First-principles data

Compound & Symmetry & Case & Functional & Cell volume per atom [Å³ per atom] & experiment \\
\hline
ordered Si$_{0.5}$Sn$_{0.5}$ & I$\bar{4}$m2 & - & GFN1-xTB (tight binding) & 18.9 & - \\
ordered Cd$_{0.25}$Zn$_{0.75}$S$_{0.75}$Se$_{0.25}$ & Cm & +1.6% biaxial strain in the (001) plane & Stillinger-Weber (force field) & 22.2 & - \\
Na$_{3}$PaF$_{8}$ & I4/mmm & - & SevenNet-l3i5 (machine-learned potential) & 14.0 & volume = 13.79 Å³/atom (diffraction) \\
Pb$_{3}$Nb$_{2}$SnO$_{9}$ & Cm & - & r2SCAN meta-GGA & 15.2 & - \\